Calculated properties

Within MACE-MPA-0 (machine-learned potential), trigonal Hg3Sb2 in P-3m1, no. 164 is found to have a volume of 28.5 Å³/atom. zinc-blende BP in F-43m, no. 216 (at 5 GPa) was studied in PET-MAD-S 1.6 (machine-learned potential), where its volume equals 11.4 Å³/atom. Experiment gives BP (F-43m) at ambient pressure a volume of 11.68 Å³/atom (diffraction). Within PBE, tetragonal BaAl4 in I4/mmm, no. 139 is found to have a volume of 23.6 Å³/atom. Within LAK, galena (PbS) in Fm-3m (at 2 GPa) is found to have a volume of 27.4 Å³/atom. In experiments on PbS (Fm-3m) at ambient pressure, the volume is 25.91 Å³/atom (150 K, diffraction). Within revPBE, cubic LaZn in Pm-3m, no. 221 is found to have a volume of 27.5 Å³/atom. In the lab, it shows a volume of 26.37 Å³/atom (diffraction). Within r2SCAN, ZnTe in F-43m (-1.5% biaxial strain in the (001) plane) is found to have a volume of 27.9 Å³/atom. Experimentally, unstrained ZnTe (F-43m) has a volume of 28.22 Å³/atom (diffraction). alpha-Zr in P6_3/mmc, no. 194 was studied in CHGNet 0.3.0 (machine-learned potential), where its volume equals 23.5 Å³/atom. As measured, it has a volume of 23.28 Å³/atom (diffraction). Within PBEsol, tetragonal IrHg2 in P4/mmm, no. 123 is found to have a volume of 21.1 Å³/atom.